compound, space group, system, measured, theory, remark, result
ordered Ba0.75Ca0.25Te, "P4/mmm, No. 123", -, -, LDA, without LO-TO splitting, ω_max(Γ) 165 cm⁻¹
ordered HTa0.5Nb0.5O3, "R3, No. 146", -, -, MACE-MPA-0 (machine-learned potential), without LO-TO splitting, ω_max(Γ) 1251 cm⁻¹
MnCuGa2, "P4/mmm, No. 123", -, -, PBEsol, -, crystal density 8.284 g/cm3; mean nearest-neighbor separation 2.601 angstrom; unit cell dimension a 2.684 angstrom; c-axis length 7.180 angstrom; mean distance between the copper site and the 12 closest atoms 2.650 angstrom
Zn8Sn, "I4/mmm, No. 139", -, -, PBEsol, -, lowest zone-center optical phonon frequency (negative if imaginary) 27.40 cm⁻¹
VW3S3Se5, "P3m1, No. 156", -, -, MACE-MPA-0 (machine-learned potential), doubtful: it includes the strain energy of another functional's geometry, formation energy from the elements -0.65 eV per atom
Nb2Ag, "I4/mmm, No. 139", -, -, vdW-DF3-opt1, -, atomic volume 17.3 Å^3/atom
Sc2PdRh, "P4/mmm, No. 123", -, -, PET-OMat-S (machine-learned potential), -, G_H 46.92 GPa; Young's modulus (Voigt–Reuss–Hill average) 124.7 GPa; elastic constant C11 187.4 GPa; elastic constant C12 84.13 GPa; elastic constant C13 95.08 GPa; elastic constant C33 170.2 GPa
C6H14Cl4CoSb2, "P21/c, No. 14", -, -, r2SCAN+D3(BJ), -, formation energy from the elements -0.21 eV per atom
Ti2Co, "I4/mmm, No. 139", "ε_[110] = +2.4%, uniaxial", -, r2SCAN, -, D(E) averaged from about 0.2 eV below to about 0.2 eV above E_F 0.771 states/eV per atom; mean Fermi velocity ⟨v_F⟩ 3.357 10⁵ m/s; spin polarisation of the electronic states near the Fermi level 3.98 %; maximum site-projected spin moment 1.267 Bohr magnetons; strain energy per atom 3.945 meV atom⁻¹; uniaxial stress σ (positive in tension) 4.143 GPa
IrCu3, "C2/m, No. 12", -, -, SCAN+rVV10, -, calculated E_gap 0.00 eV
Fe3Pt12Al, "P4/mmm, No. 123", under biaxial strain of +0.75% in the (001) plane, -, r2SCAN, -, net magnetic moment μ 0.33 μ_B/atom
LiYI4, P-1, -, -, rev-vdW-DF2, -, CBM effective mass 1.11 m0
W2PtCo2Si4, P3m1, -, -, PBEsol, -, atomic volume 14.4 Å^3/atom
CrSi (chromium monosilicide), "P21/c, No. 14", "ε_[100] = -3%, uniaxial", -, rSCAN, -, D(E) averaged from about 0.2 eV below to about 0.2 eV above E_F 0.574 states/eV per atom
ordered Mg0.4Hg0.6Se, "I-4m2, No. 119", -, -, PBEsol, -, compression modulus 49 GPa
Mn2Ga5, "P4/mbm, No. 127", under biaxial strain of +2.4% in the (110) plane, unstrained Mn2Ga5 (P4/mbm): saturation moment per atom = 0.3871 μB (magnetisation measurement), PBEsol, -, net magnetic moment μ 0.61 μ_B/atom
Au2SnBi, "P-6m2, No. 187", "50% unlike-species pairs, P-6m2 ordering", -, PBEsol, -, D(E) averaged from about 0.4 eV below to about 0.4 eV above E_F 0.400 states/eV per atom; ΔE relative to the P3m1 configuration 0.485 meV atom⁻¹
CaCuAsF, "P4/nmm, No. 129", "[100] axis strained by +1%, remaining dimensions unchanged", -, HSE06, -, D(E) averaged from about 0.2 eV below to about 0.2 eV above E_F 0.182 states/eV per atom; strain energy per atom 0.602 meV atom⁻¹; uniaxial stress σ (positive in tension) 1.029 GPa
ordered Ta0.2Nb0.8W, "P4/mmm, No. 123", -, -, PET-MAD-S 1.6 (machine-learned potential), -, atomic volume 17.0 Å^3/atom
LiCu2F6, "P321, No. 150", -, -, r2SCAN, -, net magnetic moment μ 0.33 μ_B/atom
C2H6Zn, "P21/c, No. 14", -, -, HSE06+D3, doubtful, reciprocal of the direction-averaged inverse hole effective mass 1.940 m0
Sr2MgGeN, P21/m, -, -, rev-vdW-DF2, doubtful, D(E) averaged from about 0.2 eV below to about 0.2 eV above E_F 0.526 states/eV per atom
ordered NbCoGe0.5Si0.5, "Pmc21, No. 26", under 4 GPa, -, PBEsol, -, D(E) averaged from about 0.4 eV below to about 0.4 eV above E_F 0.557 states/eV per atom
Co2Al5, "P63/mmc, No. 194", -, volume = 13.67 Å³/atom (diffraction), EAM (force field), "doubtful: the cells may differ in a second way, such as a distortion that only some of them made, so their differences needn't come from the stated change", atomic volume 13.4 Å^3/atom
In3Se, "I4/mmm, No. 139", -, -, HSEsol, -, calculated E_gap 0.00 eV
Na3NbS2Se2, "Cmm2, No. 35", -, -, vdW-DF-C09, doubtful, reciprocal of the direction-averaged inverse hole effective mass 4.180 m0
ordered HfPtS1.5Se2.5, "P3m1, No. 156", "ε_[1-100] = -1%, uniaxial", -, HSE06+D3, -, atomic volume 22.5 Å^3/atom
Mo2Cu3, "P4/nmm, No. 129", using the Ta2Cu3 cell parameters, -, LDA, -, D(E) averaged from about 0.2 eV below to about 0.2 eV above E_F 0.672 states/eV per atom
Hf3Ta2SbN6, "P3m1, No. 156", using the Hf3Ta2WN6 cell parameters, -, SOGGA, -, D(E) averaged from about 0.4 eV below to about 0.4 eV above E_F 0.267 states/eV per atom
ordered MgHf0.5Zr0.5N2, "P2/m, No. 10", under biaxial strain of +1% in the (001) plane, -, r2SCANh, -, calculated E_gap 2.08 eV
ordered Sr0.8Ba0.2S, "I4/mmm, No. 139", -, -, PBEsol, -, atomic volume 27.8 Å^3/atom
γ-nitrogen (N), -, under 1 GPa, -, HSE06+D3, doubtful: two programs disagree under rVV10, atomic volume 18.1 Å^3/atom